Computed values

formula & symmetry & system & measured & method & remark & maximum zone-center phonon frequency (no LO-TO splitting) [1/cm] \\
\hline
cadmium metagermanate ilmenite & R-3 & - & - & DFT-PBEsol & without LO-TO splitting & 672 \\
B2 LuZn & Pm-3m & - & - & DFT-PBEsol & without LO-TO splitting & 143 \\
intermetallic Ta₂Sn & I4/mmm & - & - & HSEsol & without LO-TO splitting & 204 \\
Al₂B₅N₆P & R3m & - & - & DFT-r2SCAN & without LO-TO splitting & 1201 \\
Ag₂ZnSiSSe₃ & Cm & -2.4% biaxial (100) strain at constant perpendicular cell length & - & DFT-r2SCAN & without LO-TO splitting & 493 \\
intermetallic Hf₂CrIn & P4/mmm & +0.8% [100] uniaxial strain & - & DFT-PBEsol & doubtful: differences from other cells or methods may come from unequal k-meshes, smearings or other settings; without LO-TO splitting & 206 \\
Rb₃K₃TeS₂Se₃ & R3 & +1.5% [1-100] uniaxial strain & - & DFT-HSE06 & without LO-TO splitting & 373 \\
Zn₂SnSiO₆ & R3 & - & - & DFT-PBEsol & without LO-TO splitting & 683 \\
chalcopyrite zinc tin phosphide & I-42d & +1.6% uniaxial deformation along [001], cell otherwise fixed & - & DFT-r2SCAN & without LO-TO splitting & 348 \\
Rh2PdZn3 & P4/mmm & at 12 GPa & - & DFT-r2SCAN & without LO-TO splitting & 254 \\
strontium titanium antimonide SrTiSb & I4/mmm & - & - & MACE-MPA-0 (machine-learned potential) & without LO-TO splitting & 163 \\
CuInSiS₄ & I-4 & - & - & DFT-r2SCAN & without LO-TO splitting & 521 \\
α-quartz SiO2 & P3121 & - & highest zone-centre phonon = 1157 cm⁻¹ (1.5 K, infrared reflectivity fit) & DFT-PBEsol & without LO-TO splitting & 1140 \\
hafnium titanium ruthenium nitride Hf₂TiRuN₄ & P2/m & - & - & MACE-MPA-0 (machine-learned potential) & without LO-TO splitting & 422 \\
SnSi₅C₆ & P-4m2 & - & - & GFN1-xTB (tight binding) & without LO-TO splitting & 793 \\
CsLiMnTe2 & I-4m2 & +1.6% biaxial strain in the (001) plane & - & DFT-HSE06 & not the ground state; without LO-TO splitting & 295 \\